First-principles data

Calculations on Ba2NiCu [R3m] (on the lattice of Ba2PtCu) with r2SCAN meta-GGA yield a room-temperature resistivity of 42.9 micro-ohm cm.

Calculations on Ru7Pt [Fmm2] with DFT (PBEsol) yield a room-temperature resistivity of 10.8 micro-ohm cm.

Calculations on NbMoSi2 [P3m1] (on the lattice of NbMoAs2) with DFT (PBEsol) yield a room-temperature resistivity of 92.2 micro-ohm cm.

Calculations on Hf1 P1 Rh1 [No. 189] (on the lattice of TaRhP) with r2SCAN meta-GGA yield a room-temperature resistivity of 144.2 micro-ohm cm.

With r2SCAN meta-GGA, we obtain for Al1 C2 S1 Ti4 [No. 187] a room-temperature resistivity of 17.5 micro-ohm cm.

Calculations on BaRuCuGe2 [I-4m2] with DFT (PBEsol) yield a room-temperature resistivity of 43.8 micro-ohm cm.

With r2SCAN meta-GGA, we obtain for ZrTi2N [Cmmm] (on the lattice of ZrTi2O) a room-temperature resistivity of 18.7 micro-ohm cm.

Calculations on WZn [P21/m] with DFT (PBEsol) yield a room-temperature resistivity of 15.2 micro-ohm cm.

Calculations on Au3 Ca2 Si1 [No. 166] with r2SCAN meta-GGA yield a room-temperature resistivity of 19.2 micro-ohm cm.

With r2SCAN meta-GGA, we obtain for Al3 Cu1 In2 Y3 [No. 189] a room-temperature resistivity of 36.4 micro-ohm cm.

With r2SCAN meta-GGA, we obtain for LuNi2B2C [I4/mmm] (+0.5% uniaxial strain along [001]) a room-temperature resistivity of 47.0 micro-ohm cm. As measured, unstrained LuNi2B2C (I4/mmm) has a resistivity of 36 μΩ cm (single crystal, 300 K, dc transport).

With DFT (PBEsol), we obtain for Ag1 Cu1 Sr1 [No. 187] a room-temperature resistivity of 8.7 micro-ohm cm.

With DFT (PBEsol), we obtain for Nb1 Ti2 Zn1 [No. 225] a room-temperature resistivity of 44.9 micro-ohm cm.

Calculations on Au1 Ta1 Ti2 [No. 40] (on the lattice of Ti2VAu) with DFT (PBEsol) yield a room-temperature resistivity of 30.3 micro-ohm cm.

Calculations on WSi [P213] with r2SCAN meta-GGA yield a room-temperature resistivity of 82.6 micro-ohm cm.

Calculations on Au1 Pd1 [No. 164] with r2SCAN meta-GGA (remark: doubtful) yield a room-temperature resistivity of 9.1 micro-ohm cm. In the lab, Au1 Pd1 (alloy, Fm-3m) shows a resistivity of 23.53 μΩ cm (293 K, recommended value from a critical evaluation of measurements).

Calculations on N4 Ti1 V2 W1 [No. 156] (on the lattice of TiTa2WN4) with DFT (PBEsol) (remark: doubtful) yield a room-temperature resistivity of 55.4 micro-ohm cm.

Calculations on Ge1 Ir1 Mg1 Ru1 [No. 216] with DFT (PBEsol) yield a room-temperature resistivity of 4.7 micro-ohm cm.

Calculations on C2 Si2 V1 W3 [No. 156] (on the lattice of W3TiC2Si2) with DFT (PBEsol) yield a room-temperature resistivity of 75.4 micro-ohm cm.

Calculations on B2 Co2 La1 [No. 139] (at 12 GPa) with DFT (PBEsol) yield a room-temperature resistivity of 16.0 micro-ohm cm. When B2 Co2 La1 (I4/mmm) at ambient pressure is measured, the resistivity is 70 μΩ cm (polycrystal, 300 K, DC four-probe).

With r2SCAN meta-GGA, we obtain for Cu6ZnGe [P-6m2] a room-temperature resistivity of 7.1 micro-ohm cm.

With r2SCAN meta-GGA, we obtain for AlB2-type TiB2 [P6/mmm] a room-temperature resistivity of 6.7 micro-ohm cm. When it is measured, the resistivity is 6.6 μΩ cm (single crystal, 298 K).

Calculations on Si1 Zr2 [No. 194] with DFT (PBEsol) yield a room-temperature resistivity of 35.5 micro-ohm cm. When Si1 Zr2 (tetragonal, I4/mcm) is measured, the resistivity is 49.4 μΩ cm.

Calculations on NiAu3 [P4/mmm] with r2SCAN meta-GGA yield a room-temperature resistivity of 3.4 micro-ohm cm.